First-principles data

With r²SCAN, we obtain for In3GaTe2S2 (P3m1) a harmonic average of the effective mass of holes over crystal directions of 0.342 m_0. Calculations on Na2TaNbO6 (R-3) with SevenNet-0 (machine-learned potential) yield an average volume per atom of 12.3 Å³/atom. With r²SCAN, we obtain for ScCu2InO4 (P-3m1) (+3% biaxial strain parallel to (0001), zero out-of-plane strain) a direction-averaged in-plane stress σip (positive for tension) of 7.415 GPa. Calculations on Nb4W3Mo (Pm) (-4.5% biaxial strain parallel to (001)) with r²SCAN yield a unit cell dimension a of 2.673 Å, a cell length b of 8.682 Å, a c lattice constant of 5.636 Å, a calculated density of 13.05 g/cc, a mean nearest-neighbor separation of 2.673 Å and a smallest first-neighbour distance of tungsten of 2.673 Å. With DFT-LDA, we obtain for beta-SiC (-1% biaxial strain parallel to (111)) an average high-frequency dielectric constant of 6.927, a directionally averaged long-wavelength refractive index of 2.632 and a ne − no of 0.017. When unstrained SiC (F-43m) is measured, the electronic permittivity is 6.52. When unstrained SiC (cubic, F-43m) is measured, the refractive index is 2.65 (at 589 nm). When unstrained SiC (phase not stated) is measured, the size of the birefringence is 0.043 (visible). With GGA-PBEsol, we obtain for Li4CaCdSi2 (R-3m) an average volume per atom of 16.6 Å³/atom. Calculations on Ni4N (Pm-3m) (-1% biaxial strain in the (110) plane) with DFT-LDA yield a magnetization M of 0.20 μB/atom. With GGA-PBE, we obtain for YSc2AlN4 (I4/mmm) a computed band-gap energy of 0.35 eV. Calculations on Janus SnSSe (P3m1) with GW (G0W0 from PBEsol) yield a computed band-gap energy of 1.26 eV. In the lab, SnSSe (alloy, P-3m1) shows a band gap of 1.59 eV (nanostructure, diffuse reflectance). With GGA-PBE, we obtain for AlBN2 (P-4m2) an average high-frequency dielectric constant of 4.762, a directionally averaged long-wavelength refractive index of 2.182 and a ne − no of 0.007. Calculations on InAlN2 (Cm) with AM05 yield a computed smallest valence-to-conduction band gap at the same k-point of 1.127 eV. Experiment gives Al0.5In0.5N (alloy, wurtzite, P63mc) an optical gap of 2.56 eV (film, sputtered on sapphire, degenerate n-type 10^20-10^21 cm-3, Burstein-Moss shifted). Calculations on Pb3Hf2O7 (I4/mmm) with LAK (remark: doubtful: it includes the strain energy of another functional's geometry) yield a heat of formation of -2.60 eV atom⁻¹. With r²SCAN+D3(BJ), we obtain for orthorhombic SiS2 (remark: doubtful: it includes the strain energy of another functional's geometry) a heat of formation of -0.81 eV atom⁻¹. As measured, it has a formation enthalpy of -250.6 kJ/mol, or -0.8658 eV/atom (298 K). Calculations on Nb2S5 (I4/mmm) (pressurized to 7.5 GPa) with GFN1-xTB (tight binding) yield an average DOS within approximately ±0.2 eV of the Fermi level of 1.203 states/eV per atom. Calculations on CsK (Pm-3m) (-3% biaxial strain parallel to (001), zero out-of-plane strain) with r²SCAN yield a frequency of the lowest Γ-point optical mode (negative values denote imaginary frequencies) of 54.72 1/cm. Calculations on Al5P3AsSb (R3m) with GFN1-xTB (tight binding) yield an average volume per atom of 22.1 Å³/atom. Calculations on In2Ga3N2As3 (Imm2) (+1% strain along the [100] axis, no transverse cell relaxation) with r²SCAN+D3(BJ) yield a computed band-gap energy of 0.00 eV. With MACE-MPA-0 (machine-learned potential), we obtain for Ba3HfZr2O9 (P4/mmm) a Hill-averaged shear modulus GH of 89.05 GPa, an isotropic Young's modulus in the Voigt–Reuss–Hill (VRH) scheme of 223.7 GPa, a VRH Poisson's ratio of 0.256, a longitudinal wave velocity of the polycrystalline aggregate of 6.383 km/s, a transverse wave speed cT in a polycrystalline solid of 3.656 km/s and an elastic-constant Debye temperature TD of 487.8 K. Calculations on InB4AlSb6 (Cm) with GGA-PBE yield a mean distance d_avg of the 4 nearest atoms from the B site of 2.378 Å. With GGA-PBE, we obtain for Ga2SbF (R-3m) (remark: doubtful: it includes the strain energy of another functional's geometry) a heat of formation of -0.61 eV atom⁻¹. With GGA-PBEsol, we obtain for Ti2Ga6C (Fm-3m) an average DOS within approximately ±0.2 eV of the Fermi level of 0.819 states/eV per atom. Calculations on ScAg2Cd (Fm-3m) with GGA-PBEsol yield a unit cell dimension a of 6.650 Å, a calculated density of 8.428 g/cc and a mean nearest-neighbor separation of 2.879 Å. Calculations on ScNbO4 (Cmmm) (uniaxial [010] strain of +1.5%) with GGA-PBE yield an average volume per atom of 12.3 Å³/atom. With GFN1-xTB (tight binding), we obtain for SiGe (P3m1) (+3.6% uniaxial strain along [11-20], other dimensions held) an energy difference ΔE with respect to the unstrained lattice of 11.52 meV atom⁻¹ and an axial stress under uniaxial loading (tensile positive) of 4.217 GPa. Calculations on CdI2-type SnSe2 with DFT-LDA yield a computed smallest valence-to-conduction band gap at the same k-point of 0.685 eV. Experiment gives it a smallest direct gap of 1.97 eV (CdI2 type, single crystal, 77 K, allowed direct transitions, optical absorption edge). With SCAN, we obtain for Ba2Nb2O7 (Cmc21) (same cell size and shape as Sr2Nb2O7) a conduction-band effective mass of 0.82 m_0. With DFT-LDA, we obtain for YScTa2O8 (P2) (uniaxial [100] strain of -0.75%) a unit cell dimension a of 4.927 Å, a cell length b of 5.537 Å, a c lattice constant of 5.142 Å, a calculated density of 7.404 g/cc, a mean nearest-neighbor separation of 1.953 Å and a smallest first-neighbour distance of yttrium of 2.171 Å. With GGA-PBE, we obtain for Ru (P63/mmc) an average volume per atom of 13.8 Å³/atom. Calculations on LaGa2 (P6/mmm) (+0.75% biaxial strain parallel to (0001)) with GGA-PBEsol yield an average DOS within approximately ±0.2 eV of the Fermi level of 0.566 states/eV per atom, a Fermi velocity averaged over the Fermi surface of 4.499 10⁵ m/s, an energy difference ΔE with respect to the unstrained lattice of 1.377 meV atom⁻¹ and a direction-averaged in-plane stress σip (positive for tension) of 1.308 GPa. With PET-OMat-S (machine-learned potential), we obtain for beta-NiMn (pressurized to 4 GPa) an average volume per atom of 12.1 Å³/atom. Measurements on NiMn (Pm-3m) at ambient pressure find a volume of 13.23 Å³/atom (diffraction). Calculations on CaHg2As2 (I4/mmm) with r²SCAN yield an average DOS within approximately ±0.2 eV of the Fermi level of 0.428 states/eV per atom. Calculations on LiLaSb2O7 (I-4m2) (-3% biaxial strain parallel to (001)) with DFT-LDA yield a conduction-band effective mass of 0.26 m_0.